DFT results

[PBE0] Rb2Ag2ZrSe4 (C222): calculated minimum direct band gap = 3.687 eV, median of the energy distribution of optical transitions = 6.964 eV
[HSE06] orthorhombic Ca3OSi (Imma), +2% uniaxial strain along [100]: calculated minimum direct band gap = 0.547 eV, E(ε) − E(0) = 3.070 meV atom⁻¹, uniaxial stress (+ tensile, − compressive) = 2.420 GPa [expt.: unstrained Ca3OSi (Imma): band gap = 0.87 eV (powder, diffuse reflectance)]